{"formula": "YNiBC", "sg": "P4/nmm", "xc": "r2SCAN meta-GGA", "volume [Å³/atom]": 12.0}
{"formula": "VRu2Rh5", "sg": "Fmm2", "xc": "r2SCAN meta-GGA", "volume [Å³/atom]": 13.5}
{"formula": "Ce3LaP6Th2", "sg": "C2/m", "xc": "r2SCAN+rVV10", "volume [Å³/atom]": 25.9}
{"formula": "La2MgRh3As4", "sg": "P-4m2", "xc": "r2SCAN meta-GGA", "volume [Å³/atom]": 19.4}
{"formula": "Ba2N4RbRe", "sg": "Pmn21", "xc": "r2SCAN meta-GGA", "volume [Å³/atom]": 20.5}
{"formula": "O6SrV2", "sg": "P-31m", "xc": "r2SCAN meta-GGA", "volume [Å³/atom]": 12.7, "measured": "O6SrV2 (Pnma): volume 12.49 Å³/atom (diffraction)"}
{"formula": "C16H24MnN6O10S4", "sg": "P-1", "xc": "r2SCAN+rVV10", "volume [Å³/atom]": 9.8}
{"formula": "Cu3Ga2La2", "sg": "C2/m", "xc": "r2SCAN meta-GGA", "volume [Å³/atom]": 21.0}
{"formula": "Mg4Sn3Sr", "sg": "P4/mmm", "xc": "r2SCAN meta-GGA", "volume [Å³/atom]": 27.2}
{"formula": "Al4PtSr", "sg": "Cmcm", "xc": "r2SCAN meta-GGA", "volume [Å³/atom]": 19.8}
{"formula": "La3SSe2", "sg": "P-3m1", "xc": "r2SCAN+rVV10", "volume [Å³/atom]": 27.1}
{"formula": "CuS32Ti16", "sg": "R3m", "xc": "r2SCAN meta-GGA", "volume [Å³/atom]": 19.5}